Within MACE-MPA-0 (machine-learned potential), Ca3Cd8 (Im-3m) is found to have an atomic volume of 26 Å³/atom. Within DFT-r2SCAN, AgCuZr4 (C2/m) (+1.5% (010) biaxial strain) is found to have an atomic volume of 21 Å³/atom. Within CHGNet 0.3.0 (machine-learned potential), AlCo8Zr3 (R3m) is found to have an atomic volume of 13 Å³/atom. GeInSbTe4 (I-4m2) was studied in SevenNet-0 (machine-learned potential), where its atomic volume equals 32 Å³/atom. Al4GaInP6 (C222) (uniaxial [010] strain of +0.75%) was studied in DFT-PBEsol, where its atomic volume equals 21 Å³/atom. Cs2LiGaI6 (P4/mmm) was studied in DFT-PBE, where its atomic volume equals 43 Å³/atom. Within DFT-PBE, ordered Ga0.75Al0.25N (Pm) (-2.25% (001) biaxial strain) is found to have an atomic volume of 11 Å³/atom. Within DFT-PBEsol, zincospiroffite (O8Te3Zn2) is found to have an atomic volume of 15 Å³/atom. In experiments on O8Te3Zn2 (C2/c), the volume is 14.82 Å³/atom (diffraction). Within SevenNet-l3i5 (machine-learned potential), Ni5Sc (P6/mmm) is found to have an atomic volume of 13 Å³/atom. In the lab, it shows a volume of 12.34 Å³/atom (diffraction). Mg6S5Se (P3m1) (-1% (10-10) biaxial strain) was studied in SevenNet-0 (machine-learned potential), where its atomic volume equals 23 Å³/atom. Within DFT-r2SCAN, InBN2 (Cm) (+1% uniaxial strain along [010]) is found to have an atomic volume of 11 Å³/atom. Within MS2, ordered AlP0.5As0.5 (R3m) (uniaxial [0001] strain of +1%) is found to have an atomic volume of 22 Å³/atom. GeN8PbSi3Sn (Pm) (-2% (001) biaxial strain) was studied in DFT-PBE, where its atomic volume equals 13 Å³/atom. Within DFT-PBEsol, Co2GeWO7 (Cm) is found to have an atomic volume of 12 Å³/atom. C3Ta2Zr (P-3m1) (uniaxial [0001] strain of +2.4%) was studied in DFT-r2SCAN, where its atomic volume equals 12 Å³/atom. Within DFT-r2SCAN, Ti2IrNiSi2 (P21/m) (+0.75% uniaxial strain along [001]) is found to have an atomic volume of 14 Å³/atom. Within GFN1-xTB (tight binding), wurtzite GaAs (P63mc) is found to have an atomic volume of 24 Å³/atom. In experiments on GaAs (F-43m), the volume is 22.59 Å³/atom (diffraction). Fe3Ni2 (C2/m) was studied in EAM (force field), where its atomic volume equals 11 Å³/atom. Within GFN1-xTB (tight binding), ordered Sn0.5Ge0.125Si0.375 (Pmm2) (+1.2% (010) biaxial strain) is found to have an atomic volume of 28 Å³/atom. Within PBE+U, K2Mn3O6Rb2 (C2/m) is found to have an atomic volume of 20 Å³/atom. AuEuSn2 (Cmcm) was studied in PBE+U, where its atomic volume equals 27 Å³/atom. Within DFT-PBEsol, hcp Ag (P63/mmc) (+1.2% biaxial strain in the (10-10) plane) is found to have an atomic volume of 17 Å³/atom. Experimentally, unstrained Ag (P63/mmc) has a volume of 17.81 Å³/atom (diffraction). BiCu2Ni (Fm-3m) was studied in SevenNet-l3i5 (machine-learned potential), where its atomic volume equals 15 Å³/atom. CGe4Si5 (I-4m2) (+2% (001) biaxial strain) was studied in DFT-PBE, where its atomic volume equals 20 Å³/atom.